DFT results

DFT-PBE gives CaHfFe4 [P-6m2] (nonmagnetic calculation) a near-Fermi-level density of states (DOS, window half-width ≈ 0.4 eV) of 1.710 states/eV per atom. DFT-PBE predicts that diamond-cubic Ge [Fd-3m] (at 1.5 GPa) has a computed minimum direct band gap of 0.414 eV. MS2 predicts that Cd2SSe [P-4m2] (+1% uniaxial strain along [100]) has a computed minimum direct band gap of 1.018 eV. SevenNet-0 (machine-learned potential) predicts that Ba2NbSnO6 [P4/mmm] (remark: without LO-TO splitting) has a highest-frequency Γ mode without LO–TO splitting of 517 cm-1. PBE+U gives Ba2MnVO6 [Fm-3m] a V/N of 13 Å3/atom. PET-OMat-S (machine-learned potential) predicts that GaFe3O6 [R3] has a Hill-averaged shear modulus G_H of 83.44 GPa, a Young's modulus E in the Hill approximation of 217.9 GPa, an elastic stiffness coefficient c11 of 321.2 GPa, an elastic stiffness coefficient c12 of 147.9 GPa, an elastic stiffness coefficient c13 of 117.9 GPa and an elastic stiffness coefficient c33 of 279.4 GPa. DFT-PBE predicts that beta-Si3N4 [P63/m] (-3% uniaxial strain along [1-100]) has a CBM effective mass of 0.50 m_0. Measurements on Si3N4 (amorphous) find an electron mass of 0.5 m_e (film, approximate value). revPBE gives MgSiNSb [P3m1] (remark: without LO-TO splitting) a highest-frequency Γ mode without LO–TO splitting of 823 cm-1. DFT-PBE gives HgSnAsBi [R3m] a lattice constant a of 4.585 Å, a unit-cell parameter c of 23.25 Å, a crystallographic density D_x of 7.100 g/cm3, an average distance from each atom to its closest neighbor of 2.767 Å, a shortest bond length from Sn to its first coordination sphere of 2.813 Å and a longest Sn bond length in the first coordination shell of 2.959 Å. DFT (LDA) predicts that Fe3Mn [R-3m] has an E_f of 0.1 eV atom⁻¹. DFT-PBE gives marcasite-type FeSe2 [Pnnm] (-1% biaxial strain parallel to (010)) (remark: without LO-TO splitting) a highest-frequency Γ mode without LO–TO splitting of 322 cm-1. DFT-PBEsol gives Ga7BN8 [Pm] an E_f of -0.6 eV atom⁻¹. DFT-PBEsol gives La4Y2O9 [R3] an E_f of -3.5 eV atom⁻¹. rev-vdW-DF2 gives h-BN (under uniaxial strain of -2% in the [11-20] direction) a V/N of 9 Å3/atom. In experiments on unstrained BN (P63/mmc), the volume is 9.04 Å³/atom (diffraction). MACE-MPA-0 (machine-learned potential) gives K2TiO3 [Immm] a V/N of 14 Å3/atom. DFT-PBE predicts that TaNbMo2P4 [Imm2] (+1.6% biaxial strain parallel to (100)) has a longest Mo bond length in the first coordination shell of 2.499 Å and a lattice strain Δd/d_0 of the (100) planes of -1.330 %. PET-OMat-S (machine-learned potential) gives Cd4Bi6ICl [C2] an E_f of -0.2 eV atom⁻¹. DFT-PBEsol predicts that HfGeW2O10 [Pmm2] (-1% biaxial strain parallel to (001)) has an average in-plane stress (tensile positive) of -4.668 GPa. DFT (LDA) predicts that In2GaAlO6 [Cm] (under uniaxial strain of +2.25% in the [010] direction, other dimensions fixed) has a CBM effective mass of 0.23 m_0. SevenNet-l3i5+D3(BJ) (machine-learned potential) gives Zn4SnSiO8 [I-4] an elastic stiffness coefficient c44 of 42.72 GPa, a Poisson's ratio (Hill) of 0.372, a longitudinal sound speed in the polycrystalline material of 5.444 km/s, a transverse acoustic velocity v_T in polycrystalline form of 2.455 km/s and a θ_D from elastic constants of 353.9 K. DFT-PBE gives Ga2AlN3 [Cm] (-4.5% biaxial strain parallel to (100)) a computed minimum direct band gap of 2.500 eV. When Ga2AlN3 (alloy, P63mc) is measured, the band gap is 4.09 eV (film, photoluminescence peak). DFT-PBE predicts that GeCuPF [P4/mmm] has a lowest zone-center optical phonon frequency (negative if imaginary) of -195.4 cm-1. DFT-PBEsol predicts that Cu2AlGaO4 [P-3m1] has a lowest zone-center optical phonon frequency (negative if imaginary) of 60.94 cm-1. SevenNet-l3i5 (machine-learned potential) predicts that BeCu3O4 [P3m1] has a V/N of 10 Å3/atom. HSE06@PBE gives CdZnGa4O8 [F-43m] (P = 5 GPa) a computed minimum direct band gap of 3.784 eV. HSE06@PBE gives paraelectric SbSI [Pnma] a computed minimum direct band gap of 2.409 eV. Measurements on it find a smallest direct gap of 1.88 eV (paraelectric, along c, 298 K, E parallel to c, absorption edge). DFT-PBEsol predicts that CaCNSb [R3m] (P = 1 GPa) (remark: without LO-TO splitting) has a highest-frequency Γ mode without LO–TO splitting of 1733 cm-1. DFT-PBE gives YLuO3 [P3m1] a θ_D from elastic constants of 322.5 K. DFT-PBE gives Be3MgO4 [I-42m] (remark: without LO-TO splitting) a highest-frequency Γ mode without LO–TO splitting of 784 cm-1. SevenNet-l3i5 (machine-learned potential) predicts that Mg2SiO4 [Fd-3m] has a V/N of 10 Å3/atom. In experiments on Mg2SiO4 (Fd-3m), the volume is 9.36 Å³/atom (diffraction). DFT-r2SCAN gives Co3NiSiGe [Pm] a magnetization M of 0.4 Bohr magnetons per atom. DFT-PBE predicts that ZrSi2N4 [P2_1/m] (remark: doubtful: it includes the strain energy of another functional's geometry) has an E_f of -1.2 eV atom⁻¹.